| crystal | space group | case | experiment | theory | remark | result |
|---|---|---|---|---|---|---|
| Ir | - | - | band gap 0 eV (a metal, no gap) | WC+SOC | - | calculated electronic band gap 0.00 eV |
| K₂MnCoF₆ | P4/mmm | +0.8% uniaxial strain along [100] | - | PET-OMat-S (machine-learned potential) | not the ground state | volume 14.8 Å³ per atom |
| InBN₂ | P-6m2 | - | - | LDA | - | volume 11.3 Å³ per atom |
| Sr₃NbHf₂O₉ | P4/mmm | - | - | SevenNet-l3i5 (machine-learned potential) | - | lowest zone-center optical phonon frequency (negative if imaginary) 19.13 1/cm |
| Cs₃BrI₂ | C2/m | +2% biaxial strain in the (010) plane | - | PBEsol | - | calculated E_g (direct) 3.753 eV |
| HfNb₅N₆ | P-6m2 | - | - | PBEsol | - | lattice parameter a 2.976 Å; cell parameter along the c axis 16.48 Å; volumetric mass density 9.548 g/cm³; nearest-neighbor distance averaged over all atoms 2.191 Å |
| Ru | Fm-3m | - | Ru (P63/mmc): volume 13.55 Å³/atom (diffraction) | PBEsol | - | volume 13.4 Å³ per atom |
| NaMgF3 | Pnma | +1.5% biaxial strain in the (001) plane | unstrained NaMgF3 (Pnma): volume 11.18 Å³/atom (150 K, diffraction) | PET-OMat-S+D3(BJ) (machine-learned potential) | - | volume 11.6 Å³ per atom |
| HfGeSiSe₆ | P2 | - | - | HSE06@PBE | - | calculated E_g (direct) 1.506 eV |
| FePt₄Co₃ | P-4m2 | +0.75% biaxial strain in the (001) plane | - | PBEsol | - | volume 13.1 Å³ per atom |
| rhombohedral LaFeO₃ | R-3c | at 6 GPa | LaFeO3 (orthorhombic perovskite, Pnma) at ambient pressure: saturation moment per atom 0.0088 μB (single crystal, in a saturating field, weak ferromagnetic moment of canted antiferromagnet) | WC | - | magnetic moment 0.00 Bohr magnetons per atom |
| ZrSSe | P3m1 | - | - | LDA | - | bulk modulus B 39 GPa |